Computed values

* CVMo (space group P3m1), (1,1) superlattice: HSE12s calculated VBM–CBM gap 0.00 eV; vs observed: CVMo (hexagonal): band gap = 0 eV (a metal, no gap)
* rock-salt CaO (space group Fm-3m): MVS calculated VBM–CBM gap 4.37 eV; vs observed: band gap = 7.0 eV
* RuPS (space group P21/c): mBJ calculated VBM–CBM gap 0.81 eV
* LaPt4 (space group I4/mmm): r2SCAN calculated VBM–CBM gap 0.00 eV
* Fe2CoNi4W (space group P4/mmm), (1,1) superlattice: HSE12s calculated VBM–CBM gap 0.00 eV
* D019 WIr3: HSE06 calculated VBM–CBM gap 0.00 eV
* BeCu2SiS4 (space group Amm2): rMS-RPBEl calculated VBM–CBM gap 0.55 eV
* Sr2AgHgBi2 (space group P3m1), 2 + 2 superlattice: sX-LDA calculated VBM–CBM gap 0.00 eV
* MgSiSb2 (space group I-42d): TPSS calculated VBM–CBM gap 1.02 eV
* Cr4Mn6AlIn (space group P4/mmm), (1,1) superlattice: optB86b-vdW calculated VBM–CBM gap 0.00 eV
* CdCoNiIn (space group F-43m): HISS (remark: not the ground state) calculated VBM–CBM gap 0.00 eV
* PNBr2 (space group Cmc21): HSE06+D3 calculated VBM–CBM gap 4.77 eV
* SmCoGe (space group P4/nmm): PBEsol+DMFT (remark: 4f levels left out) calculated VBM–CBM gap 0.00 eV
* Am2O2BrCl (space group P21/m), (2,2) superlattice: PBEsol (remark: doubtful) calculated VBM–CBM gap 0.00 eV
* CuRuAl2 (space group P4/mmm), (3,3) superlattice: r2SCAN calculated VBM–CBM gap 0.00 eV
* Hf3Zr3Ru4Ir2 (space group P4/mmm), (1,1) superlattice: HSE06 calculated VBM–CBM gap 0.00 eV
* AuO (space group C2/m): sX-LDA calculated VBM–CBM gap 0.72 eV
* Ag2ScAlO4 (space group P2/m), (3,3) superlattice: HISS calculated VBM–CBM gap 3.82 eV
* Na2SrSeS (space group P-3m1), (4,4) superlattice: SOGGA calculated VBM–CBM gap 2.34 eV
* Sr2FeCuO4 (space group Amm2), (1,1) superlattice: HSE06 calculated VBM–CBM gap 0.00 eV
* LaPdAlGa (space group Amm2), (1,1) superlattice: BLYP calculated VBM–CBM gap 0.00 eV
* SrH2S2, freestanding sheet: HSE06+D3 calculated VBM–CBM gap 4.92 eV
* Ba2Sr3Pt (space group Immm): LDA (VWN) calculated VBM–CBM gap 0.00 eV
* orthorhombic PtSi (space group Pnma): vdW-DF-cx calculated VBM–CBM gap 0.00 eV; vs observed: band gap = 0 eV (B31, a metal, no gap)
* HfVTe4 (space group P-3m1), (1,1) superlattice: LDA+SOC calculated VBM–CBM gap 0.00 eV
* A15 Cr3Pt (space group Pm-3n): HSE06 calculated VBM–CBM gap 0.00 eV
* Co2PtNi3 (space group P3m1): LDA calculated VBM–CBM gap 0.00 eV
* B19 TiAu (space group Pmma): PBEsol+SOC calculated VBM–CBM gap 0.00 eV
* FeCo2Ga (space group Fm-3m): HSE06 calculated VBM–CBM gap 0.00 eV; vs observed: band gap = 0 eV (metallic, no gap)
* MgIrRuCoC (space group Pmmm), (1,1) superlattice: HSE06 calculated VBM–CBM gap 0.00 eV
* Ta3Te (space group Pm-3n): r2SCAN calculated VBM–CBM gap 0.00 eV
* PtAuNiGa (space group P4/mmm), (2,2) superlattice: HSE03 calculated VBM–CBM gap 0.00 eV